Calculated properties

Crystal, Symmetry, System, Method, Remark, Result, measured
Lu2MoO6, I-42m, -, TM, -, electron effective mass 2.42 m_e, -
Al2BP3, P3m1, -1.5% biaxial strain in the (0001) plane, r2SCAN, -, lattice constant a 3.599 Å; lattice constant c 9.181 Å; density 2.543 g/cm³; mean distance to the nearest neighbour 2.159 Å; shortest distance from B to its first shell of neighbours 1.973 Å; longest distance from B to its first shell of neighbours 2.168 Å, -
BaSrSi, Pnma, -, PBEsol, -, bulk modulus 30 GPa, -
YZr2, R-3m, -, HSE06, -, density of states within about 0.2 eV of the Fermi level 0.905 states/eV per atom; mean Fermi velocity 3.195 10⁵ m/s, -
HfZr3Br8, R3m, -, rev-vdW-DF2, -, calculated smallest direct gap 0.649 eV, -
W3TiV2C6, P3m1, -, r2SCAN, -, formation energy -0.27 eV/atom, -
LaCuZnGa2, I-4m2, -, AM05, without LO-TO splitting, highest zone-center phonon 232 cm-1, -
Rb3PSe4, I-43m, -, BEEF-vdW, -, formation energy -0.88 eV/atom, -
TaNbW2Mo8, P-1, +1.2% biaxial strain in the (100) plane, PBEsol, without LO-TO splitting, highest zone-center phonon 270 cm-1, -
Mg2Ge3, Pnnm, -, TPSS, -, formation energy 0.01 eV/atom, -
YBi3Se4F4, P3m1, -, r2SCAN+D3(BJ), -, volume 21.5 Å³/atom, -
tetrataenite (NiFe), -, +3% uniaxial strain along [100], PBEsol+DMFT, -, calculated band gap 0.00 eV, -
Be2HgZnSe4, Cm, -, EV93, -, electron effective mass 0.17 m_e, -
Ti2ZnGa, I4/mmm, on the lattice of Ti2ZnSn, HSE12, -, density of states within about 0.2 eV of the Fermi level 0.604 states/eV per atom; mean Fermi velocity 4.850 10⁵ m/s, -
MgYIr2Ga2, P-3m1, +2% biaxial strain in the (0001) plane, r2SCAN+D3(BJ)-ATM+SOC, -, "density of states within about 0.2 eV of the Fermi level 0.255 states/eV per atom; energy relative to the unstrained cell 12.43 meV/atom; mean in-plane stress, positive in tension 5.199 GPa", -
zircon-type LuVO4, I41/amd, -, HSE06, -, calculated band gap 4.48 eV, "optical gap = 3.76 eV (at an unstated temperature, by optical absorption, on a single crystal)"
Hg3ZnSe2Te2, R3m, -, r2SCAN, without LO-TO splitting, highest zone-center phonon 183 cm-1, -
cubic magnesium silicide, -, -1.2% uniaxial strain along [001], PET-OMAD-S (machine-learned potential), without LO-TO splitting, highest zone-center phonon 283 cm-1, "unstrained Mg2Si (Fm-3m): highest zone-centre phonon = 266.9 cm⁻¹ (300 K, infrared-active TO mode)"
Ca2CdZnSe2S2, C2, -, r2SCAN, without LO-TO splitting, highest zone-center phonon 283 cm-1, -
Sr3Au2Mg2P4, P-3m1, -, PBEsol, -, bulk modulus 66 GPa, -
CuRh2Zn, I-4m2, on the lattice of IrRh2Zn, HISS, -, calculated band gap 0.00 eV, -
In3P2As, P-4m2, -, PET-OMat-S (machine-learned potential), -, bulk modulus 54 GPa, -
L21 TiFe2Ga, -, -, MS2, -, volume 12.0 Å³/atom, volume = 12.54 Å³/atom (diffraction)
AlNiCu, Imma, -, PBEsol, -, volume 12.2 Å³/atom, -